Calculated properties

When tetragonal CN$_{2}$Nb$_{2}$Ti (I4/mmm) is calculated with PBEsol (remark: without LO-TO splitting), the highest optical phonon frequency at Γ is 726 cm-1. When α-Ti (P63/mmc) (+0.8% biaxial strain in the (0001) plane) is calculated with PET-MAD-S 1.6 (machine-learned potential) (remark: without LO-TO splitting), the highest optical phonon frequency at Γ is 193 cm-1. We ran PBEsol on tetragonal CHfNTi (P4/mmm) (remark: without LO-TO splitting) and found that its highest optical phonon frequency at Γ is 649 cm-1. We ran PBE on rock salt lanthanum antimonide (remark: without LO-TO splitting) and found that its highest optical phonon frequency at Γ is 118 cm-1. When villiaumite (sodium fluoride) (-1% uniaxial strain along [110]) is calculated with PBEsol (remark: without LO-TO splitting), the highest optical phonon frequency at Γ is 255 cm-1. Measurements on unstrained NaF (Fm-3m) find a highest zone-centre phonon of 250.5 cm⁻¹. When α-Ta2C (P-3m1) is calculated with PET-MAD-S 1.6 (machine-learned potential) (remark: without LO-TO splitting), the highest optical phonon frequency at Γ is 608 cm-1. We ran PBEsol on trigonal NbMo$_{2}$ intermetallic (P$\bar{3}$m1) (remark: without LO-TO splitting) and found that its highest optical phonon frequency at Γ is 239 cm-1. When germanium is calculated with PBEsol (remark: without LO-TO splitting), the highest optical phonon frequency at Γ is 286 cm-1. Experimentally, Ge (Fd-3m) has a highest zone-centre phonon of 301 cm⁻¹ (diamond type, Raman scattering). When rhombohedral As$_{2}$CCa (R$\bar{3}$m) is calculated with PET-OMat-S (machine-learned potential) (remark: without LO-TO splitting), the highest optical phonon frequency at Γ is 1086 cm-1. We ran PBEsol on KCaF3 (Pm-3m) (remark: without LO-TO splitting) and found that its highest optical phonon frequency at Γ is 429 cm-1. We ran PBEsol on anatase (titania) (remark: without LO-TO splitting) and found that its highest optical phonon frequency at Γ is 620 cm-1. In experiments on it, the highest zone-centre phonon is 639 cm⁻¹ (anatase, powder, Raman). When orthorhombic VPd$_{2}$ intermetallic (Immm) is calculated with PET-OMAD-S (machine-learned potential) (remark: without LO-TO splitting), the highest optical phonon frequency at Γ is 234 cm-1. We ran PBEsol on potassium chloride (remark: without LO-TO splitting) and found that its highest optical phonon frequency at Γ is 139 cm-1. In the lab, KCl (Fm-3m) shows a highest zone-centre phonon of 145.4 cm⁻¹. We ran PBEsol on TiCu2Ga (Fm-3m) (remark: without LO-TO splitting) and found that its highest optical phonon frequency at Γ is 249 cm-1. When cubic yttrium arsenide (Fm$\bar{3}$m) (on the lattice of ScAs) is calculated with PBEsol (remark: without LO-TO splitting), the highest optical phonon frequency at Γ is 261 cm-1. We ran r²SCAN on gamma-titanium aluminide (P4/mmm) (-3% biaxial strain in the (001) plane) (remark: without LO-TO splitting) and found that its highest optical phonon frequency at Γ is 314 cm-1. We ran SevenNet-0 (machine-learned potential) on hexagonal tungsten carbide (P$\bar{6}$m2) (+3% biaxial strain in the (0001) plane, other dimensions held) (remark: without LO-TO splitting) and found that its highest optical phonon frequency at Γ is 392 cm-1. We ran PBEsol on rock-salt TiC (Fm-3m) (at 6 GPa) (remark: without LO-TO splitting) and found that its highest optical phonon frequency at Γ is 563 cm-1. When perovskite potassium magnesium trifluoride is calculated with r²SCAN (remark: without LO-TO splitting), the highest optical phonon frequency at Γ is 485 cm-1. Measurements on KMgF3 (Pm-3m) find a highest zone-centre phonon of 457 cm⁻¹ (at room temperature, by far-infrared reflectivity, on a single crystal). When hexagonal beryllium (P6$_{3}$/mmc) is calculated with CHGNet 0.3.0 (machine-learned potential) (remark: without LO-TO splitting), the highest optical phonon frequency at Γ is 527 cm-1. When rock-salt SrS (Fm-3m) is calculated with PBEsol (remark: without LO-TO splitting), the highest optical phonon frequency at Γ is 185 cm-1. When SrS (Fm-3m) is measured, the zone-centre TO phonon is 185 cm⁻¹. When B1 yttrium monoselenide is calculated with PET-OMat-S (machine-learned potential) (remark: without LO-TO splitting), the highest optical phonon frequency at Γ is 200 cm-1. We ran PET-MAD-S 1.6 (machine-learned potential) on TaWRuC (P-6m2) (remark: without LO-TO splitting) and found that its highest optical phonon frequency at Γ is 660 cm-1. When NiAs-type scandium monotelluride (P6$_{3}$/mmc) (-1.2% uniaxial strain along [0001]) is calculated with r²SCAN (remark: without LO-TO splitting), the highest optical phonon frequency at Γ is 208 cm-1. We ran PBEsol on tetragonal platinum monosulfide (at 7.5 GPa) (remark: without LO-TO splitting) and found that its highest optical phonon frequency at Γ is 507 cm-1. When cubic Li$_{2}$AuIn intermetallic (F$\bar{4}$3m) is calculated with PET-OMAD-S (machine-learned potential) (remark: without LO-TO splitting), the highest optical phonon frequency at Γ is 356 cm-1. We ran SCAN on antifluorite magnesium stannide (Fm$\bar{3}$m) (remark: without LO-TO splitting) and found that its highest optical phonon frequency at Γ is 221 cm-1. Measurements on it find a highest zone-centre phonon of 221 cm⁻¹ (antifluorite, ceramic, 300 K, Raman spectroscopy). We ran LDA on CaScGeH (P-6m2) (remark: without LO-TO splitting) and found that its highest optical phonon frequency at Γ is 1159 cm-1. When HfTi2N3 (I4/mmm) is calculated with r²SCAN (remark: without LO-TO splitting), the highest optical phonon frequency at Γ is 617 cm-1. When fluorite-type strontium fluoride is calculated with PET-OMAD-S (machine-learned potential) (remark: without LO-TO splitting), the highest optical phonon frequency at Γ is 280 cm-1. In experiments on it, the highest zone-centre phonon is 383 cm⁻¹ (fluorite, 300 K). When tetragonal AlGa$_{2}$P$_{2}$Sb (I$\bar{4}$m2) is calculated with PBEsol (remark: without LO-TO splitting), the highest optical phonon frequency at Γ is 410 cm-1. When rhombohedral IMg$_{2}$P (R$\bar{3}$m) is calculated with PBEsol (remark: without LO-TO splitting), the highest optical phonon frequency at Γ is 304 cm-1.